Simulation summary

Formula, Space group, System, experiment, Functional, Remark, Result
trigonal Ti3Mo3C4Si2, P3m1, (0001) plane strained biaxially by +1.6%, -, PET-OMAD-S (machine-learned potential), -, E_strained − E_unstrained 4.790 meV atom⁻¹; mean in-plane normal stress in the tension-positive convention 3.993 GPa
orthorhombic InBAsSb, Pmm2, -, -, r²SCAN, -, mean density of states in a window of roughly ±0.2 eV centred on EF 0.392 states/eV per atom; ⟨vF⟩ 7.104 10⁵ m/s
TaIrTe4, -, "sheet, +1% biaxial strain in its plane", -, PET-OMat-S+D3(BJ) (machine-learned potential), -, E_strained − E_unstrained 2.011 meV atom⁻¹; mean normal membrane stress (tension positive) 0.809 N/m
monoclinic AlInGa2Zn2O8, Pm, "uniaxial ε_[100] = -1.5%, ε⊥ = 0", -, GGA-PBEsol, doubtful, hole effective mass (harmonic mean over directions) 1.161 m_0
face-centered cubic ruthenium metal, -, -, Ru (P63/mmc): bulk modulus = 320.8 GPa (300 K), EAM (force field), -, bulk modulus B0 326 GPa
Cu2Sb3Sn, Amm2, at 1.5 GPa, -, r²SCAN, -, mean atomic volume 22.5 Å3/atom
trigonal GaIn2N2As, P3m1, -, -, MACE-MPA-0 (machine-learned potential), -, bulk modulus B0 87 GPa
B3 titanium mononitride, -, -, TiN (Fm-3m): volume = 9.49 Å³/atom (diffraction), WC, -, mean atomic volume 11.8 Å3/atom